## orthorhombic Nb5Cu4Pb5 (Cmmm)
r²SCAN+U results
bulk modulus: 50 GPa

## tetragonal Zn2AuAlTe4 (I-42m)
DFT (r2SCAN) results
magnetic moment: 0.00 μB per atom

## (100)-oriented tetragonal PtBe surface (P4/mmm)
DFT (r2SCAN) results
surface energy: 1.93 J/m²

## orthorhombic W3AlB3 (Cmcm), neutral aluminum-site vacancy
DFT (r2SCAN) results
change of the net moment by a vacancy: 0.00 μB

## (010)-oriented orthorhombic FeRuPtGe surface (Pmn2_1)
DFT (r2SCAN) results
work function: 4.68 eV

## O3-LiCrO2
DFT (r2SCAN) results
volume: 8.7 Å³ per atom
observed: volume 8.76 Å³/atom (diffraction)

## cubic Ac2GaAlO6 (Fm-3m)
DFT (r2SCAN) results
mean surface energy of the equilibrium shape: 1.46 J/m²
share of the equilibrium shape on its main form of face: 49 %
flatness of the equilibrium shape: 1
elongation of the equilibrium shape: 1
sphericity of the equilibrium shape: 0.98
formation energy of a 5 nm particle: -3.149 eV per atom

## rhombohedral Na3TlLa3YSe8 (R-3m)
r²SCAN+rVV10 results
formation energy: -1.90 eV per atom

## cubic OsTaO6 (Fm-3m)
DFT (r2SCAN) results
volume: 13.8 Å³ per atom

## monoclinic Cu2ZnSiTeSe3 (Cm)
DFT (r2SCAN) results
density: 5.42 g/cm³
energy above competing phases: 30 meV/atom
cohesive energy: 3.38 eV/atom

## monoclinic B2S3 (Cc)
DFT (r2SCAN) results
shear modulus: 74 GPa
Young's modulus: 172 GPa

## rhombohedral YbGe2As2 (R-3m)
r²SCAN+D4 results
shear modulus: 39 GPa
Young's modulus: 94 GPa

## tetragonal ScZr2As3 (P4/nmm)
DFT (r2SCAN) results
shear modulus: 67 GPa
Young's modulus: 167 GPa

## monoclinic EuCu11SiO4(PO4)3 (Cm)
r²SCANh results
calculated band gap: 0.73 eV

## tetragonal Cu2NiAl (P4mm)
DFT (r2SCAN) results
magnetic moment: 0.00 μB per atom

## TiSn6O8 (I-4), (100) surface
r²SCAN+rVV10 results
ionization energy: 5.52 eV

## (10-17)-oriented rhombohedral SrCa2Cd2S5 surface (R3m)
r²SCAN+rVV10 results
surface energy: 0.68 J/m²

## AlNbO3 (P21), (10-2) surface
DFT (r2SCAN) results
remark: perhaps lowered by a distortion
surface energy: 1.81 J/m²

## cubic Ti6Pd16Al7 (Fm-3m)
DFT (LDA) results
density: 8.56 g/cm³
energy above competing phases: 70 meV/atom
states at Fermi level: 0.59 per eV per atom

## monoclinic CrSiTeO8 (P2_1/c)
hybrid DFT (HSE06) results
calculated band gap: 3.62 eV

## hexagonal VRu3Ir2 (P-62m)
DFT (r2SCAN) results
shear modulus: 196 GPa
Young's modulus: 492 GPa

## orthorhombic Y3ReO7 (C222_1)
DFT (r2SCAN) results
density: 6.48 g/cm³
energy above competing phases: 21 meV/atom
cohesive energy: 6.81 eV/atom

## trigonal CuZn2ScO4 (P-3m1)
DFT (r2SCAN) results
volume: 12.2 Å³ per atom

## (0001)-oriented 2H epsilon-GaSe surface
r²SCAN+rVV10 results
semilocal electron affinity: 4.05 eV
semilocal ionisation energy: 5.29 eV
observed: GaSe (P-6m2): ionisation energy 5.4 eV (ultraviolet photoemission in ultrahigh vacuum); GaSe (phase not stated): electron affinity 3.35 eV

## tetragonal MgGa2SnAs4 (I-42m), silicon substitutional on arsenic
r²SCAN+rVV10, against HSE06's band edges results
defect's deepest level, from the nearer band edge: 0.43 eV
Si's acceptor level above the valence-band top: 0.43 eV

## trigonal Sc3MgCu8 (P3m1)
DFT (r2SCAN) results
magnetic moment: 0.00 μB per atom

## Lu3Sc2Ga3O12 garnet
DFT (r2SCAN) results
shear modulus: 81 GPa
Young's modulus: 211 GPa

## tetragonal Ta3Fe2Ru2 (I4/mmm)
DFT (r2SCAN) results
volume: 14.8 Å³ per atom

## CsHf10Te4 (P4/mmm)
r²SCAN+rVV10 results
magnetic moment: 0.00 μB per atom

## Hf3TiWC4 (Cm)
DFT (r2SCAN) results
formation energy: -0.78 eV per atom

## VWCoNiB2 (Pmn21)
DFT (r2SCAN) results
shear modulus: 194 GPa
Young's modulus: 484 GPa

## TlAuTe2 (Cmcm)
hybrid DFT (HSE06) results
calculated least direct gap: 1.04 eV
calculated band gap with spin-orbit coupling: 0.49 eV
density: 6.91 g/cm³
energy above competing phases: 30 meV/atom